Computed values

formula, symmetry, case, method, remark, result, experiment
rhombohedral KMg4P3, "R-3m, rhombohedral", -, PBEsol+D3, -, average volume per atom 23 A^3/atom, -
hexagonal LiMg, "P-6m2, hexagonal", -, r²SCAN, -, DOS within ~0.2 eV of EF 0.442 states/eV per atom; polarization-averaged intraband plasma energy 7.047 eV; unscreened plasma energy in the basal plane 7.428 eV; free-carrier plasma energy in the c direction 6.216 eV; orientation-averaged ρλ product 9.804 10⁻¹⁶ Ω m²; (ρλ)_ab 8.764 10⁻¹⁶ Ω m², -
wurtzite cadmium selenide, "P63mc, hexagonal", pressure: 6 GPa, Stillinger-Weber (force field), -, average volume per atom 25 A^3/atom, CdSe (P63mc) at ambient pressure: volume 28.05 Å³/atom (diffraction)
orthorhombic Rb4Au4SeS3, "Imm2, orthorhombic", -, r²SCAN, -, "mh* (harmonic average over directions) 0.911 m₀; maximum zone-centre vibrational frequency of the computational cell 329.7 1/cm; energy of mixing ΔE_mix (reference states: RbAuS and RbAuSe, both in space group Cmcm) 1.286 meV per atom", -
orthorhombic Cu2GeSTe2, "Imm2, orthorhombic", under uniaxial strain of -1.5% in the [001] direction, r²SCAN, -, lowest zone-centre optic mode frequency (negative when imaginary) 53.60 1/cm, -
C54 titanium disilicide, "Fddd, orthorhombic", -, r²SCAN, -, average volume per atom 14 A^3/atom, volume 14.14 Å³/atom (diffraction)
orthorhombic nitrogen, "Cmcm, orthorhombic", -, TM, -, calculated bandgap 7.5 eV, "N2 (Pa-3): optical gap 8.5 eV (film, 6 K, VUV absorption)"
monoclinic TiZrS3Se, "Cm, monoclinic", -, r²SCAN+D3(BJ)-ATM, doubtful, electron effective mass 0.66 m₀, -